First-principles data

CaF2-type PtGa2 by r2SCAN meta-GGA -> room-temperature resistivity 11.0 μΩ·cm; vs lab value: resistivity 19.05 μΩ cm (single crystal, 293 K, four-probe)
TbCoSi3 (I4mm, No. 107) by r2SCAN meta-GGA -> room-temperature resistivity 22.0 μΩ·cm